Computed values

compound  symmetry  system  measured  method  remark  result
C2 Cd2 W1  Imm2  -  -  MACE-MPA-0 (machine-learned potential)  doubtful: it relaxed to a cell whose proportions differ from the given one's by over 8%  formation energy 0.92 eV atom⁻¹
rutile TiO2  P42/mnm  +5.4% shear strain between [110] and [001]  -  PET-OMAD-S+D3(BJ) (machine-learned potential)  -  strain energy 10.92 meV/atom; tangential stress 6.382 GPa
O3 Si1 Zn1  Imm2  biaxial ε_∥ = -2%, (010) plane  unstrained O3 Si1 Zn1 (C2/c): volume = 11.05 Å³/atom (diffraction)  PET-OMat-S (machine-learned potential)  -  cell volume per atom 8.8 Å^3/atom
Al2 Cu3 Rh3  R-3m  at a pressure of 8 GPa  -  GGA-PBE  -  volume strain ε_V -4.702 %
As1 In2 P1  R3m  -  -  SevenNet-l3i5 (machine-learned potential)  -  cell volume per atom 28.0 Å^3/atom
Hf4CrN5  I4/m  -1% biaxial strain in the (001) plane  -  GGA-PBEsol  -  net magnetization 0.18 μ_B/atom
Ge1 O8 Si3  P321  biaxial ε_∥ = +1%, (0001) plane  -  HSE06@PBE  -  theoretical minimum direct band gap 6.468 eV
Co1 Nb1 Ru1  Imma  biaxial ε_∥ = +1%, (100) plane  -  GGA-PBEsol  -  cell volume per atom 13.9 Å^3/atom
Be2SnSiN4  Ama2  -  -  r²SCAN  doubtful: it includes the strain energy of another functional's geometry  ΔE vs. I-4 order 80.17 meV/atom
As1 Ga3 Sb2  P3m1  -  -  CHGNet 0.3.0 (machine-learned potential)  -  cell volume per atom 27.7 Å^3/atom
cubic PbTiO3  Pm-3m  started as Pm-3m  -  r²SCAN  doubtful: it includes the strain energy of another functional's geometry  energy per atom referenced to the P4mm structure 27.54 meV/atom
Ge1 Si7 W4  Pm  biaxial ε_∥ = -1.6%, (001) plane  -  GGA-PBE  -  unit-cell parameter a 4.501 Å; unit-cell parameter b 4.517 Å; unit-cell edge length c 7.992 Å; mass density 10.27 g/cm3; average nearest-neighbour interatomic distance 2.592 Å; minimum first-shell coordination distance d_min of Ge 2.624 Å
As3 Ga2 In3 P2  R3m  -  -  GGA-PBEsol  -  formation energy -0.23 eV atom⁻¹
Cu1 Ni1 S2 Se2  P2/m  uniaxial [001] strain of +0.5%  -  GGA-PBEsol  -  longest center-to-vertex distance in the S coordination polyhedron 2.495 Å; strain averaged over the two transverse directions -0.214 %
BiSBr  -  sheet, +1.5% biaxial strain in its plane  -  r²SCAN  doubtful  m_h* (harmonic average over directions) 0.310 mₑ
trigonal Se  P3121  -  volume = 27.26 Å³/atom (diffraction)  optB88-vdW  doubtful: it relaxed to a cell whose proportions differ from the given one's by over 8%  cell volume per atom 26.2 Å^3/atom
Al2 Bi1 Lu1 O6  R32  -  -  RPBE  -  theoretical minimum direct band gap 2.702 eV
As1 Cl1 Mn2  P-6m2  -  -  MACE-MPA-0 (machine-learned potential)  without LO-TO splitting  highest optical phonon frequency at Γ 223 1/cm
zinc-blende CdSe  F-43m  -  band gap = 1.7 eV (zincblende, 300 K)  PBE0  -  theoretical energy band gap 2.04 eV
ZrV3N4  Pm-3m  on the lattice of Hf3ZrN4  -  GGA-PBEsol  -  bulk modulus B_0 83 GPa
YSi2NbO8  I-4  -1.2% biaxial strain in the (001) plane  -  GGA-PBE  -  cell volume per atom 10.1 Å^3/atom
Ga2 In1 N3  P3m1  -  -  PET-MAD-S 1.6 (machine-learned potential)  -  bulk modulus B_0 167 GPa
trigonal Te  P3_121  -  C44 = 31.4 GPa (trigonal, adiabatic), Poisson's ratio = 0.33 (hexagonal), longitudinal speed of sound = 2610 m/s (hexagonal, 293 K), transverse speed of sound = 1.41 km/s (polycrystal, 98% dense, ultrasonic pulse-echo), Debye temperature = 152 K (calorimetric, handbook value)  GGA-PBE  doubtful  C44 33.43 GPa; Poisson's ratio from the Hill-averaged bulk and shear moduli 0.212; polycrystalline longitudinal elastic wave velocity v_l 2.744 km s⁻¹; S-wave velocity of the polycrystalline material 1.659 km s⁻¹; Θ_D (elastic) 167.8 K
C3 Si2 Ta1  P3m1  biaxial ε_∥ = -1%, (0001) plane  -  GGA-PBEsol  -  cell volume per atom 11.4 Å^3/atom